formula, symmetry, case, experimental value, functional, result
RaAu2I6, I4/mmm, -, -, GGA-PBEsol, theoretical density 6.979 g cm⁻³; mean nearest-neighbour (NN) spacing 2.843 Å; lattice parameter a 6.093 Å; lattice parameter c 17.71 Å; average distance from the I site to its first coordination shell 2.855 Å
Hg4SSeTe2, P3m1, -, -, r²SCAN, theoretical density 7.683 g cm⁻³; mean nearest-neighbour (NN) spacing 2.694 Å; lattice parameter a 4.469 Å; lattice parameter c 14.60 Å; mean distance d_avg of the 4 nearest atoms from the Hg site 2.741 Å
CuAu, P-3m1, -, "CuAu (tetra-auricupride, P4/mmm): density 15.03 g/cm³", r²SCAN, theoretical density 14.49 g cm⁻³; mean nearest-neighbour (NN) spacing 2.603 Å; lattice parameter a 2.784 Å; lattice parameter c 8.896 Å; mean distance d_avg of the 12 nearest atoms from the Cu site 2.694 Å
Sr2LaSi6, P6/mmm, -, -, GGA-PBEsol, theoretical density 4.111 g cm⁻³; mean nearest-neighbour (NN) spacing 2.661 Å; lattice parameter a 7.154 Å; lattice parameter c 4.399 Å; mean distance d_avg of the 12 nearest atoms from the Sr site 3.250 Å
Lu4Se3O4, Amm2, -, -, HSE, theoretical density 8.800 g cm⁻³; mean nearest-neighbour (NN) spacing 2.312 Å; lattice parameter a 8.214 Å; unit-cell edge length b 3.762 Å; lattice parameter c 12.22 Å; mean distance d_avg of the 4 nearest atoms from the Lu site 2.221 Å
KSrRhH6, F-43m, (110) plane strained biaxially by +1%, -, r²SCAN, theoretical density 3.342 g cm⁻³; mean nearest-neighbour (NN) spacing 1.900 Å; shortest K nearest-neighbour distance 2.732 Å; first-shell K bond distance (max.) 2.774 Å; ε_⊥ (normal to the (110) plane) -0.676 %
Ca2RuPtO6, C2/m, -, -, r²SCAN, "theoretical density 6.900 g cm⁻³; mean nearest-neighbour (NN) spacing 2.074 Å; lattice parameter a 9.913 Å; unit-cell edge length b 3.121 Å; lattice parameter c 7.348 Å; ∠(a, c) of the conventional cell 90.11 deg"
ordered In0.5Al0.5S, C2/c, -, -, GGA-PBEsol, "theoretical density 3.672 g cm⁻³; mean nearest-neighbour (NN) spacing 2.432 Å; lattice parameter a 9.814 Å; unit-cell edge length b 8.053 Å; lattice parameter c 5.885 Å; ∠(a, c) of the conventional cell 126.8 deg"
AsTe2, C2/m, -, -, r²SCAN+D3(BJ), "theoretical density 6.242 g cm⁻³; mean nearest-neighbour (NN) spacing 2.740 Å; lattice parameter a 15.07 Å; unit-cell edge length b 4.017 Å; lattice parameter c 5.895 Å; ∠(a, c) of the conventional cell 100.1 deg"
InS3, P1, -, -, r²SCAN+D3(BJ), theoretical density 3.490 g cm⁻³; mean nearest-neighbour (NN) spacing 2.222 Å; lattice parameter a 3.964 Å; unit-cell edge length b 6.501 Å; lattice parameter c 8.523 Å; average distance between S and its 2 nearest neighbours 2.282 Å
InSn2, Fmmm, -, -, GGA-PBEsol, theoretical density 7.470 g cm⁻³; mean nearest-neighbour (NN) spacing 3.244 Å; lattice parameter a 4.963 Å; unit-cell edge length b 4.996 Å; lattice parameter c 12.63 Å; mean distance d_avg of the 13 nearest atoms from the Sn site 3.409 Å
ordered GaP0.6Sb0.4, R3m, -, -, r²SCAN, theoretical density 4.834 g cm⁻³; mean nearest-neighbour (NN) spacing 2.415 Å; lattice parameter a 4.047 Å; lattice parameter c 49.77 Å; mean distance d_avg of the 4 nearest atoms from the Ga site 2.485 Å
HfRu2Sb2, I4/mmm, -, -, r²SCAN, theoretical density 10.50 g cm⁻³; mean nearest-neighbour (NN) spacing 2.686 Å; lattice parameter a 4.287 Å; lattice parameter c 10.74 Å; mean distance d_avg of the 5 nearest atoms from the Sb site 2.561 Å
K4Pd2S5O, Cm, -, -, HSE, "theoretical density 3.473 g cm⁻³; mean nearest-neighbour (NN) spacing 2.471 Å; lattice parameter a 6.693 Å; unit-cell edge length b 11.16 Å; lattice parameter c 7.199 Å; ∠(a, c) of the conventional cell 104.1 deg"
Rb3YBr6, R-3, -, -, r²SCAN, theoretical density 3.320 g cm⁻³; mean nearest-neighbour (NN) spacing 2.990 Å; lattice parameter a 8.547 Å; lattice parameter c 19.56 Å; mean distance d_avg of the 6 nearest atoms from the Y site 2.802 Å
AlTaO4, C2/m, -, "a = 12.135, b = 3.776, c = 6.449 Å (database entry for the structure in Z. Anorg. Allg. Chem. 596, on the paper's own axes); AlTaO4 (alumotantite, Pbcn): density 7.47 g/cm³", r²SCAN, "theoretical density 6.406 g cm⁻³; mean nearest-neighbour (NN) spacing 1.863 Å; lattice parameter a 12.13 Å; unit-cell edge length b 3.778 Å; lattice parameter c 6.457 Å; ∠(a, c) of the conventional cell 107.7 deg"